DFT results

Formula & Space group & experimental value & Theory & Volume per atom [Å3/atom] \\
\hline
KCoAu3(CN)6 & P312 & volume 18.54 Å³/atom (diffraction) & r2SCAN & 18 \\